When trigonal Pb2GeSe3 (space group P-3m1) (biaxial ε∥ = +1%, (10-10) plane) is calculated with PBE0, the calculated band gap Eg is 0.00 eV.
When In5Al2PAs6 (space group Imm2) is calculated with GGA-PBEsol, the volume per atom is 26.2 Å³/atom.
When orthorhombic ordered Mg0.75Zn0.25O (space group Imm2) is calculated with GGA-PBE, the ε(0) is 9.9.
When MgZn4O5 (space group I-4m2) (-3% biaxial strain in the (100) plane) is calculated with GGA-PBE, the hole conductivity effective mass (directional harmonic mean) is 0.644 m₀, the strain energy Es is 14.61 meV per atom and the direction-averaged in-plane stress σip (positive for tension) is -6.061 GPa.
When a two-dimensional crystal of PbGeS2Se2 is calculated with GGA-PBE, the a-axis lattice constant is 3.607 angstrom, the unit cell dimension b is 6.637 angstrom, the average distance from each atom to its closest neighbor is 2.557 angstrom, the thickness excluding van der Waals radii is 3.354 angstrom, the smallest first-neighbour distance of selenium is 2.577 angstrom and the longest Se bond length in the first coordination shell is 2.814 angstrom.
When tetragonal HoOs2Sn2 (space group I4/mmm) is calculated with MACE-MPA-0 (machine-learned potential), the B0 is 139 GPa.
When PdNiAg2 (space group Pmmm) (-0.8% biaxial strain in the (010) plane) is calculated with GGA-PBE, the net spin moment is 0.12 μ_B/atom.
When TiCr4C5 (space group R-3m) is calculated with rev-vdW-DF2, the near-Fermi-level density of states (DOS, window half-width ≈ 0.2 eV) is 0.808 states/eV per atom, the electron spin polarization in an energy window around EF is 40.13 % and the maximum local spin moment is 1.349 Bohr magnetons.
When tetragonal Sr2PdHgO4 (space group P4/mmm) is calculated with r²SCAN (remark: doubtful), the near-Fermi-level density of states (DOS, window half-width ≈ 0.2 eV) is 0.156 states/eV per atom.
When Zr2TiNbN4 (space group Pmmm) is calculated with LAK, the near-Fermi-level density of states (DOS, window half-width ≈ 0.2 eV) is 0.384 states/eV per atom.
We ran GGA-PBE on trigonal TiAlN2 (space group P3m1) and found that its net spin moment is 0.04 μ_B/atom.
We ran GW (G0W0 from LDA) on α-cesium lead bromide and found that its calculated Eg (direct) is 2.796 eV.
We ran WC on tetragonal MnFe2Ni9 (space group P4/mmm) (biaxial ε∥ = +2.25%, (001) plane) and found that its calculated band gap Eg is 0.00 eV.
When trigonal Co2NiSi6 (space group P-3m1) (pressurized to 4 GPa) is calculated with GGA-PBEsol, the near-Fermi-level density of states (DOS, window half-width ≈ 0.2 eV) is 0.215 states/eV per atom.
When cubic lanthanum vanadite (space group Pm-3m) is calculated with GGA-PBEsol (remark: not the ground state; doubtful), the electron spin polarization in an energy window around EF is 23.22 % and the maximum local spin moment is 0.483 Bohr magnetons. As measured, LaVO3 (phase not stated) has an ordered moment of 1.31 μB (for V, 4.2 K).
We ran r²SCAN on cubic Co3Fe (space group Pm-3m) and found that its volume per atom is 11.1 Å³/atom.
When wurtzite gallium phosphide (biaxial ε∥ = +0.8%, (10-10) plane) is calculated with SevenNet-0 (machine-learned potential), the volume per atom is 21.1 Å³/atom. Experiment gives unstrained GaP (F-43m) a volume of 20.24 Å³/atom (diffraction).
When tetragonal ordered InP0.5As0.5 (space group P-4m2) ([001] axis strained uniaxially by +1%) is calculated with SevenNet-l3i5+D3(BJ) (machine-learned potential) (remark: without LO-TO splitting), the maximum zone-center phonon frequency (no LO-TO splitting) is 320 cm-1.
When trigonal PtCuSn2 (space group P-3m1) is calculated with WC, the near-Fermi-level density of states (DOS, window half-width ≈ 0.2 eV) is 0.370 states/eV per atom, the mean Fermi speed is 9.408 10⁵ m/s, the Voigt–Reuss–Hill shear modulus is 35.08 GPa, the Young's modulus E in the Hill approximation is 95.29 GPa, the elastic tensor component C11 is 138.4 GPa and the elastic tensor component C12 is 102.9 GPa.
We ran GGA-PBE on hexagonal InPb2N (space group P63/mmc) (in the InSn2N lattice) and found that its calculated band gap Eg is 0.00 eV.
When monoclinic ordered Sc0.75Ga0.25N (space group C2/m) is calculated with PBE0, the calculated band gap Eg is 2.34 eV.
We ran GGA-PBEsol on hexagonal EuCo3Ag2 (space group P6/mmm) and found that its volume per atom is 16.1 Å³/atom.
When ZnAl2Se4 (space group Ama2) is calculated with r²SCAN (remark: doubtful: it includes the strain energy of another functional's geometry), the formation energy from the elements is -0.97 eV per atom.
We ran PET-OMat-S+D3(BJ) (machine-learned potential) on wurtzite cadmium telluride (space group P63mc) (pressurized to 0.5 GPa) and found that its volume per atom is 34.3 Å³/atom. Measurements on CdTe (F-43m) at ambient pressure find a volume of 34.01 Å³/atom (diffraction).
When a sheet of SnSSe is calculated with HSE06@PBE (remark: doubtful), the ionization energy is 6.55 eV.
When tetragonal MgPbZn2Te4 (space group P-4m2) (in the MgCdZn2Te4 lattice) is calculated with r²SCAN, the calculated Eg (direct) is 1.753 eV.
When tetragonal Ni2NH (space group P-4m2) (pressurized to 8 GPa) is calculated with BLYP, the mean Fermi speed is 1.703 10⁵ m/s.
When monoclinic In2AlN2As (space group Pm) (biaxial ε∥ = -1.6%, (010) plane) is calculated with MACE-MPA-0 (machine-learned potential), the volume per atom is 17.1 Å³/atom.
When VMoN2 (space group P-3m1) (P-3m1 order with 12% unlike pairs) is calculated with r²SCAN (remark: doubtful: it includes the strain energy of another functional's geometry), the energy per atom referenced to the P3m1-ordered phase with 12% unlike pairs is 1.586 meV per atom.
When w-boron nitride ([0001] axis strained uniaxially by +1%) is calculated with r²SCAN, the lowest ω_opt(Γ) (< 0 if imaginary) is 485.5 cm-1 and the average ε∞ is 4.477. Measurements on unstrained BN (cubic, F-43m) find an electronic permittivity of 4.5 (300 K).
We ran GGA-PBE on rhombohedral ordered ScTe0.5Se0.5 (space group R-3m) and found that its near-Fermi-level density of states (DOS, window half-width ≈ 0.2 eV) is 0.559 states/eV per atom.
We ran GGA-PBE on tetragonal YMnSi (space group P4/nmm) and found that its near-Fermi-level density of states (DOS, window half-width ≈ 0.2 eV) is 0.772 states/eV per atom, its electron spin polarization in an energy window around EF is -41.11 % and its maximum local spin moment is 1.953 Bohr magnetons.